DFT results

crystal & space group & case & functional & remark & result & measured \\
\hline
3C-SiC & No. 216 & under 2 GPa pressure & PET-OMAD-S (machine-learned potential) & - & shear modulus (Hill average) 175.0 GPa; Young's modulus (Hill average) 415.2 GPa; elastic constant C11 378.2 GPa; elastic constant C12 141.8 GPa; elastic constant C44 227.6 GPa; Poisson's ratio (Hill average) 0.186 & SiC (3C (β), F-43m) at ambient pressure: Poisson's ratio = 0.14; SiC (F-43m) at ambient pressure: C44 = 236 GPa; SiC (beta, F-43m) at ambient pressure: Young's modulus = 466 GPa (CVD); SiC (cubic, F-43m) at ambient pressure: C11 = 390 GPa, C12 = 142 GPa; SiC (β, ZnS type, F-43m) at ambient pressure: shear modulus = 168 GPa \\
GeC & No. 166 & ε_biax = +1.2% in the (0001) plane & GFN1-xTB (tight binding) & - & computed band gap 1.21 eV & - \\
Pt2Si & No. 139 & - & DFT-PBEsol & - & density of states within about 0.2 eV of the Fermi level 0.250 states/eV per atom; mean Fermi velocity 10.52 10⁵ m/s; shear modulus (Hill average) 68.69 GPa; Young's modulus (Hill average) 187.5 GPa; elastic constant C11 315.3 GPa; elastic constant C12 218.4 GPa & - \\
Lu & P63/mmc & at 8 GPa & DFT-PBEsol & - & phonon-limited resistivity at 300 K 38.6 μΩ cm & Lu (P63/mmc) at ambient pressure: resistivity = 58.2 μΩ cm (polycrystal, 295 K, handbook value) \\
hcp Mg & No. 194 & - & DFT-PBEsol & doubtful & electron-phonon coupling constant λ 0.239 & electron–phonon coupling constant = 0.29 (hcp, tunnelling, proximity tunnel effect) \\
HfTi2N3 & No. 139 & - & DFT-PBEsol & - & density 8.633 g/cm³; mean distance to the nearest neighbour 2.087 Å; lattice constant a 3.060 Å; lattice constant c 12.99 Å; mean distance from the Ti site to its 6 nearest neighbours 2.162 Å & - \\
cubic ReO3 & - & -2.25% strain along the [110] axis, no transverse cell relaxation & DFT-PBEsol & doubtful & density of states within about 0.2 eV of the Fermi level 0.211 states/eV per atom & - \\
Mg6CdIn & P-6m2 & - & DFT (LDA) & - & density of states within about 0.4 eV of the Fermi level 0.384 states/eV per atom & - \\
HfTaC2 & P4/nmm & 2 + 2 superlattice & DFT-PBEsol & - & density of states within about 0.4 eV of the Fermi level 0.265 states/eV per atom; shear modulus (Hill average) 217.0 GPa; Young's modulus (Hill average) 522.7 GPa; Poisson's ratio (Hill average) 0.205; longitudinal speed of sound in a polycrystal 6.504 km/s; transverse speed of sound in a polycrystal 3.964 km/s & HfTaC2 (alloy, Fm-3m): Young's modulus = 523.8 GPa \\
Si2GeSn & No. 42 & -1% uniaxial deformation along [010] & DFT-PBEsol & - & shear modulus (Hill average) 31.97 GPa; Young's modulus (Hill average) 82.48 GPa; energy relative to the unstrained cell 0.520 meV/atom; uniaxial stress, positive in tension -0.647 GPa; Poisson's ratio (Hill average) 0.290; longitudinal speed of sound in a polycrystal 5.139 km/s & - \\
Na2LiF3 & Immm & - & PET-MAD-S 1.6+D3(BJ) (machine-learned potential) & - & bulk modulus 60 GPa & - \\
RbYS2 & R-3m & - & PET-OMAD-S (machine-learned potential) & without LO-TO splitting & top optical phonon 265 cm-1 & - \\
chalcopyrite CuGaTe2 & - & - & DFT-PBEsol & - & lattice constant a 5.988 Å; lattice constant c 11.96 Å; density 6.016 g/cm³; mean distance to the nearest neighbour 2.568 Å & a = 6 Å (chalcopyrite, 300 K), density = 5.99 g/cm³ (chalcopyrite) \\
half-Heusler LiCdP & No. 216 & - & optB88-vdW & without LO-TO splitting & top optical phonon 271 cm-1 & - \\
Na4HCl3 & No. 221 & - & DFT-PBEsol & - & energy of formation -1.39 eV/atom & - \\
GaBAsSb & R3m & - & MACE-MPA-0 (machine-learned potential) & - & bulk modulus 72 GPa & - \\